Formula	Space group	System	experiment	Theory	Calculated Eg [eV]
ScGeTe3	P-31m, No. 162	-	-	DD-r²SCANH	1.03
TiAg	P4/mmm, No. 123	-	-	SG4	0.00
Pb2ZnSeS2	C2/c, No. 15	-	-	r2SCAN	1.09
Ga4SeTe5	R-3m, No. 166	on the lattice of Sb4SeTe5	-	r²SCAN+rVV10	0.00
AgNi4Sn	F-43m, No. 216	on the lattice of AgCu4Sn	-	LDA	0.00
Zn5S4Te	P3m1, No. 156	-	-	HSE06	1.11
GeSiC2	R3m, No. 160	-	-	TASK	2.05
Ga2AlP3	I-4m2, No. 119	+0.75% biaxial strain in the (001) plane	-	HSE06	2.22
Ga2Al5Sb7	R3m, No. 160	-	-	rMGGAC	1.55
TiPtCuAl	F-43m, No. 216	-	-	AM05	0.00
LaNbO4	C2/m	-	LaNbO4 (monoclinic fergusonite, C2/c): band gap 4.35 eV (powder, UV-vis diffuse reflectance)	r2SCAN	3.66
MgTl2SiS4	I-42m, No. 121	-	-	r²SCAN0	2.35
Cd2Zn2SeTe3	P3m1, No. 156	-	-	r2SCAN	0.63
MgCdZn3Se5	R3m	on the lattice of MgCdZn3S5	-	SG4	1.48
anatase-type tin dioxide	I4_1/amd, No. 141	-	SnO2 (P42/mnm): optical gap 3.63 eV (powder, diffuse reflectance)	evGW@r²SCAN	4.39
SrPtAl	P-62m, No. 189	on the lattice of CaPtAl	-	BLYP	0.00
CuGe2P3	Imm2, No. 44	on the lattice of CuGe2As3	unstrained CuGe2P3 (phase not stated): band gap 0.9 eV (298 K)	HSE06	0.00
Nb6SbAl	Pm-3, No. 200	-	-	r²SCAN+D3(BJ)+SOC	0.00
Al (aluminum)	-	+1.12% shear strain between [001] and [110]	unstrained Al (Fm-3m): band gap 0 eV (a metal, no gap)	HSE12s	0.00
Mg2ZnCdPt2O8	Imm2	+0.5% uniaxial strain along [010]	-	HSE06	2.71
HfTaPt10	C2/m	-	-	HSEsol	0.00
SrCaZnGa	F-43m	-	-	HSEsol	0.00
Al6PAs5	P-4m2	-	-	TM	1.36
α-zinc pyrovanadate	C2/c, No. 15	+3% biaxial strain in the (001) plane	-	HSE06	4.13
cubic dicalcium silicide	-	+3% uniaxial strain along [001]	unstrained Ca2Si (Pnma): band gap 0.9 eV (298 K, from conductivity slope or optical absorption edge, not stated which)	WC	0.70
Ruddlesden-Popper Sr2TiO4	I4/mmm	+1.5% biaxial strain in the (110) plane, other dimensions held	unstrained Sr2TiO4 (I4/mmm): band gap 3.5 eV (powder, UV-Vis against BaSO4)	HSE06	3.50
TiSnO4	I4_1md, No. 109	-	-	HSE06	3.48
WAg2Ni	Pmmm	-	-	HSE06	0.00
emplectite CuBiS2	-	-0.8% uniaxial strain along [001]	unstrained CuBiS2 (Pnma): band gap 1.65 eV (approximate value)	PBEsol	0.42
KLuO2	R3m, No. 160	-	-	HSE06	5.38
NaBrF2	P6_3/mmc, No. 194	-1% uniaxial strain along [0001]	-	PBEsol	1.61
Al5C3N	P6_3mc, No. 186	+1% uniaxial strain along [11-20]	unstrained Al5C3N (alloy, P63/mmc): band gap 2.2 eV	HISS	1.92